At the r²SCAN level, CaGa2 (P63/mmc) (no spin) shows a volume of 21.0 Å³/atom.
According to r²SCAN, Al2Ge2O7 (C2/c, monoclinic) has a density of 4.10 g/cm³, an energy above competing phases of 28 meV/atom and a cohesive energy of 5.64 eV/atom.
According to r2SCAN+U+rVV10, CuFeO3 (P2_12_12_1, orthorhombic) has a formation energy of -1.03 eV/atom.
According to r²SCAN, Ba2AgGa7 (P-4m2) (no spin) has a bulk modulus of 54 GPa.
According to r2SCAN, of the electrons alone, at long wavelengths, silicon nitride imide (Cmc2_1, orthorhombic) has a refractive index of 1.904 and a birefringence of 0.048.
According to r2SCAN+U, Li2CeMnO4 (I-4m2, tetragonal) has a largest atomic moment of 4.20 μB, a magnetisation of 0.00 T and a lead of parallel spins over the best other order of -33 meV per magnetic atom.
At the HSE06 level, zinc-blende CdS (F-43m) shows a calculated band gap of 2.11 eV. As measured, it has a band gap of 2.4 eV (sphalerite).
At the r²SCAN level, SrLaMnSbO6 (P2_1, monoclinic) shows a largest altermagnetic splitting of 0.02 eV, a mean altermagnetic splitting of 0.004 eV and a lead of the best altermagnetic order over the best other of 0.2 meV per magnetic atom.
According to r²SCAN, the (010) surface plane of CuPdS2 (Pmna, orthorhombic) has a work function of 5.82 eV.
According to r²SCAN, the (310) surface plane of K2AuBi (Cmcm, orthorhombic) has a surface energy of 0.26 J/m2.
At the HSE06 level, Cd3MnS4 (P-43m, cubic) shows a calculated band gap of 2.32 eV.
According to r²SCAN, the (111) surface plane of Mg3AlN (Pm-3m, cubic) has a surface energy of 0.91 J/m2.
At the r2SCAN+U+rVV10 level, Cr3MoO6 (R3, rhombohedral) shows a density of 5.67 g/cm³ and an energy above competing phases of 15 meV/atom.
According to r²SCAN, MgCd3S4 (P-43m, cubic) has a net magnetic moment of 0.00 μB/atom.
At the r2SCAN+DMFT at 600 K with a fixed double counting, paramagnetic level, Dy3Co6Sn5 (Immm, orthorhombic) (remark: 4f levels left out; 4f moments left out) shows a paramagnet's gap by DMFT of 0.0 eV and an instantaneous local moment by DMFT of 1.512 μB.
At the r²SCAN level, CrB-type ScSi (Cmcm) shows an energy given off on taking up H2 of 0.51 eV per molecule and a mass that the first step takes up as H2 of 2.76 %.
At the r2SCAN+rVV10 level, the (100) surface of GeI3 (Pnma) shows a surface energy of 0.12 J/m2.
At the r²SCAN level, Li2Mg3Cl8 (R-3m, rhombohedral) shows a density of 2.18 g/cm³, an energy above competing phases of 24 meV/atom and a cohesive energy of 3.55 eV/atom.
According to r2SCAN with the coupling to phonons, Ti2ZnGa3 (Cmmm, orthorhombic) has a Sommerfeld coefficient γ in r2SCAN of 7.53 mJ/(mol K²).
At the r2SCAN+U level, SrCr10O15 (Cmce) shows a volume of 10.5 Å³/atom. In experiments on it, the volume is 10.18 Å³/atom (diffraction).
At the AFQMC on cohesion (with the RPA's size correction) level, Mg3ZnS4 (P-43m, cubic) shows a cohesive energy by AFQMC of 3.78 eV per atom and a share of the cohesive energy that comes from correlation of 29 %.
According to HSE06, SrAu2Se2 (I4_1/amd, tetragonal) has a calculated least direct gap of 2.50 eV.
At the r²SCAN level, Na3Sc(BO3)2 (P2_1/c, monoclinic) shows a bulk modulus of 81 GPa.
At the r²SCAN level, LaCu2Sn2 (P4/nmm, tetragonal) shows a formation energy of -0.50 eV/atom.